Computed values

Mg2GeS4 (I-42m) by MACE-MPA-0 (machine-learned potential) => V/N 24.6 Å^3/atom
wurtzite BN, applied [11-20]–[1-100] shear of +1.5% by DFT (r2SCAN) (remark: without LO-TO splitting) => maximum zone-center phonon frequency (no LO-TO splitting) 1146 cm^-1; vs expt.: unstrained BN (hexagonal, P63/mmc): highest zone-centre phonon 1370 cm⁻¹ (Lorentz oscillator parameters from literature infrared data)
ZrCo3Si2 (P6/mmm) by DFT (r2SCAN) => heat of formation -0.60 eV per atom
In2GaNSb2 (P3m1) by OFR2 (remark: doubtful: it includes the strain energy of another functional's geometry) => heat of formation 0.10 eV per atom
NbZn2Ga (P4/mmm) by hybrid DFT (HSE06) => heat of formation -0.32 eV per atom
Ta5Pt (C2/m), under biaxial strain of +0.75% in the (100) plane by SevenNet-0 (machine-learned potential) => E(ε) − E(0) 0.754 meV/atom, average in-plane stress (σxx + σyy)/2 (tensile > 0) 0.912 GPa
LiO (P-62m), +1% uniaxial strain along [1-100] by DFT (r2SCAN) => V/N 8.1 Å^3/atom; vs expt.: unstrained LiO (P63/mmc): volume 8.47 Å³/atom (diffraction)
RbLiMgTe2 (I-4m2) by PET-OMAD-S (machine-learned potential) => V/N 31.0 Å^3/atom
Ta4CN3 (Cmm2) by WC => density of states within about 0.2 eV of the Fermi energy 0.411 states/eV per atom
Sr2BiSbO6 (R-3) by PBEsol+U+D3(BJ) => computed min. direct gap 2.899 eV
CuMn2As2O8 (P-1) by DFT (PBEsol) => heat of formation -1.24 eV per atom
full-Heusler TiFe2Ge (Fm-3m), on the lattice of TiFe2Si by DFT (r2SCAN) (remark: without LO-TO splitting) => maximum zone-center phonon frequency (no LO-TO splitting) 331 cm^-1